Computed values

intermetallic Ta₆AgAu₃ (Amm2) / SOGGA / volume per atom 17.1 Å³ per atom
Sc2CuAg (P4/mmm) / MACE-MPA-0 (machine-learned potential) / volume per atom 18.9 Å³ per atom
MgZn₂F₆ (magnesium zinc fluoride) (P3̄1m), under 16 GPa / vdW-DF-cx / volume per atom 10.1 Å³ per atom
BaTi2O5 (Pmmn) / WC / volume per atom 14.6 Å³ per atom [experiment: BaTi2O5 (C2): volume 12.70 Å³/atom (293 K, diffraction)]
intermetallic HfRu₂Al (R3̄m) / PET-OMat-S (machine-learned potential) / volume per atom 15.3 Å³ per atom
intermetallic InAl (Pmmn) / PBEsol / volume per atom 21.4 Å³ per atom
LiInS₂ (lithium indium sulfide) (Pmn2₁) / r2SCAN+D3(BJ)-ATM / volume per atom 22.6 Å³ per atom [experiment: LiInS2 (Pna21): volume 22.43 Å³/atom (diffraction)]
ZnCdSe₂ (zinc cadmium selenide) (P4̄m2) / r²SCAN / volume per atom 25.7 Å³ per atom
Mg2ZnO3 (Immm) / PBEsol / volume per atom 9.5 Å³ per atom
fcc Pt / SOGGA / volume per atom 14.8 Å³ per atom [experiment: volume 15.09 Å³/atom (diffraction)]
AlP (aluminum phosphide) (P4₂/mnm), -3% equibiaxial strain in (100) / r2SCAN+D3(BJ)-ATM / volume per atom 20.6 Å³ per atom
1T-HfS₂ (P3̄m1), under 6 GPa / r2SCAN+D3(BJ) / volume per atom 19.8 Å³ per atom